DFT results

1. cubic cadmium phosphide [Ia-3]: PBE+D3(BJ) (remark: doubtful: it includes the strain energy of another functional's geometry) formation energy 0.0 eV/atom; vs experiment: Cd3P2 (P42/nmc): formation enthalpy = -100.9 kJ/mol (298 K)
2. orthorhombic perovskite BTO: HSE06 computed smallest direct gap 4.329 eV; vs experiment: BaTiO3 (tetragonal, P4mm): smallest direct gap = 3.05 eV (single crystal, 298 K, from k^2 extrapolation, optical absorption edge)
3. hexagonal silica [P6₂22], (10-10) in-plane biaxial strain of +1.2%: PBEsol computed band gap 5.4 eV; vs experiment: unstrained SiO2 (amorphous, fused silica): band gap = 9.0 eV (298 K)
4. L1₂-ordered AgPt₃: EAM (force field) volume 15 Å³/atom; vs experiment: volume = 14.83 Å³/atom (diffraction)